We ran PET-OMat-S (machine-learned potential) on the Ru-Ir-Co compound Ru3Ir2Co in No. 164 and found that its shear modulus (Hill average) is 178.8 GPa, its Young's modulus (Hill average) is 442.0 GPa, its elastic constant C11 is 560.9 GPa, its elastic constant C12 is 165.9 GPa, its elastic constant C13 is 123.9 GPa and its elastic constant C33 is 566.2 GPa.
We ran rVV10 on MoPtS3Se in No. 6 and found that its volume is 20 Å³/atom.
We ran r²SCAN on the magnesium hafnium oxide MgHfO3 in No. 99 and found that its volume is 14 Å³/atom.
We ran PBE on hexagonal BaVSe3 in P63/mmc (spins ferromagnetic) and found that its lattice constant a is 7.012 Å, its lattice constant c is 5.980 Å, its density is 5.546 g/cm³ and its mean distance to the nearest neighbour is 2.715 Å. Experiment gives BaVSe3 (P63/mmc) a = 6.999, c = 5.862 Å (295 K).
When Li2GeMoO6 in No. 148 (6 GPa) is calculated with PBEsol (remark: doubtful), the mean electron mass is 1.48 m_e.
We ran PW91 on MoRh in P-6m2 and found that its density of states within about 0.2 eV of the Fermi level is 0.936 states/eV per atom and its mean Fermi velocity is 4.883 10⁵ m/s.
We ran LAK on a sheet of In2SeS and found that its calculated band gap is 2.3 eV.
We ran vdW-DF-cx on Hf2SiGe in No. 47 and found that its density of states within about 0.2 eV of the Fermi level is 0.433 states/eV per atom.
When the magnesium palladium oxide Mg2Pd3O8 in No. 186 is calculated with PET-OMAD-S (machine-learned potential), the volume is 11 Å³/atom.
We ran PBEsol on Ba2LaAg5S6 in C2/m and found that its hole mass (harmonic mean over directions) is 0.729 m_e.
We ran optB88-vdW on the strontium hafnium lead oxide Sr2HfPbO6 in No. 225 and found that its hole mass (harmonic mean over directions) is 1.295 m_e.
We ran r²SCAN on Ti3C2Si in P63/mmc (+0.5% uniaxial strain along [1-100]) and found that its volume is 12 Å³/atom. Experimentally, unstrained Ti3C2Si (P63/mmc) has a volume of 11.89 Å³/atom (diffraction).